{"compound": "NbNi3", "space_group": "Pmmn", "method": "GGA-PBEsol", "volume per atom [Å^3/atom]": 12, "observed": "volume 12.32 Å³/atom (diffraction)"}
{"compound": "As3Ga2In4P3", "space_group": "Cm", "system": "-1% equibiaxial strain in (001)", "method": "PET-MAD-S 1.6 (machine-learned potential)", "volume per atom [Å^3/atom]": 25}
{"compound": "NbO10Sb2Ta", "space_group": "Pm", "method": "r²SCAN", "calculated density [g/cm3]": 5.876, "average nearest-neighbor distance [Å]": 1.915, "lattice parameter along the a axis [Å]": 3.856, "unit cell dimension b [Å]": 3.819, "lattice constant c [Å]": 13.01, "angle between the a and c axes of the conventional cell [deg]": 92.01}
{"compound": "D022 Pt3V", "space_group": "I4/mmm", "system": "-3% strain along the [110] axis, no transverse cell relaxation", "method": "GGA-PBE", "total magnetic moment per atom [μB/atom]": 0.1, "observed": "unstrained Pt3V (I4/mmm): saturation moment per atom 0.025 μB (4.2 K, high-field magnetization to 150 kOe)"}
{"compound": "BaCaTiZrO6", "space_group": "F-43m", "method": "MACE-MPA-0 (machine-learned potential)", "volume per atom [Å^3/atom]": 14}
{"compound": "cubic BaCl2", "space_group": "Fm-3m", "system": "-0.75% uniaxial strain along [001]", "method": "GGA-PBE", "lowest optical phonon frequency at Γ (imaginary shown as negative) [1/cm]": 116.0, "direction-averaged optical dielectric constant": 2.897, "mean long-wavelength refractive index": 1.702, "ne − no": -0.003, "observed": "unstrained BaCl2 (α, Pnma): refractive index 1.736"}
{"compound": "CoCu3Ni2Sn2", "space_group": "Pm", "method": "MACE-MPA-0 (machine-learned potential)", "bulk modulus K [GPa]": 138}
{"compound": "BGa2N4Sc", "space_group": "Cm", "system": "in the Ga2AlBN4 lattice", "method": "HSEsol", "calculated electronic band gap [eV]": 3.6}